Crystal	Symmetry	System	Functional	Remark	Result	lab value
MgCu	Pm-3m, #221	-	PET-OMat-S (machine-learned potential)	-	volume 15.5 Å³ per atom	-
Ga2La	Imma, #74	-	optB88-vdW	-	density of states within about 0.2 eV of the Fermi level 0.658 states/eV per atom	-
CaCu2O4	I41/a	-	PBEsol	-	electron effective mass 2.89 electron masses	-
Ti2LaKSe6	P4/mmm, #123	-	PET-OMat-S (machine-learned potential)	without LO-TO splitting	highest zone-center phonon 254 cm⁻¹	-
GeSb2Se2Te2	-	freestanding sheet	HSE06	doubtful: the step to a band edge, which was taken from another method's bands, may not hold here	calculated smallest direct gap 0.957 eV	-
In5BN6	P31m, #157	-	GFN1-xTB (tight binding)	without LO-TO splitting	highest zone-center phonon 739 cm⁻¹	-
TiHf4CN4	R3m, #160	uniaxially strained by +0.75% along [11-20]	PBE	-	volume 11.5 Å³ per atom	-
zinc-blende CdO	-	-	revPBE	-	bulk modulus 85 GPa	CdO (monteponite, Fm-3m): bulk modulus 148 GPa (isothermal)
α-quartz SiO2	-	-	SevenNet-0 (machine-learned potential)	-	volume 13.4 Å³ per atom	volume 13.03 Å³/atom (diffraction)
TlMgH3	Pm-3m, #221	-	PBE	-	volume 13.2 Å³ per atom	-
V4SrNa2O12	P4/nbm, #125	uniaxially strained by -1.5% along [110]	PBEsol	-	energy relative to the unstrained cell 0.646 meV/atom; uniaxial stress, positive in tension -0.886 GPa	-
Ti3Nb2N5	I4/mmm, #139	uniaxially strained by +2% along [100]	r²SCAN	-	volume 10.1 Å³ per atom	-